Calculated properties

Ni3In2Sb2 (space group Cm, monoclinic), biaxial ε∥ = +1.5%, (010) plane
functional: r²SCAN
DOS within ~0.2 eV of EF: 0.431 states/eV per atom

Ca2AgGa (space group Amm2, orthorhombic)
functional: GGA-PBEsol
DOS within ~0.2 eV of EF: 0.811 states/eV per atom
mean Fermi velocity ⟨vF⟩: 4.080 10⁵ m/s

ordered Ni2Ge0.5Si0.5 (space group P-6m2, hexagonal), pressurized to 12 GPa
functional: r²SCAN
DOS within ~0.2 eV of EF: 0.541 states/eV per atom

PdCo (space group P3m1, trigonal)
functional: r²SCAN
DOS within ~0.2 eV of EF: 0.804 states/eV per atom
mean Fermi velocity ⟨vF⟩: 3.733 10⁵ m/s
spin polarization near EF: -63.62 %
largest local spin magnetic moment μ_spin: 2.047 μ_B
observed: PdCo (alloy, Fm-3m): ordered moment = 2 μB (for Co, neutron diffuse scattering)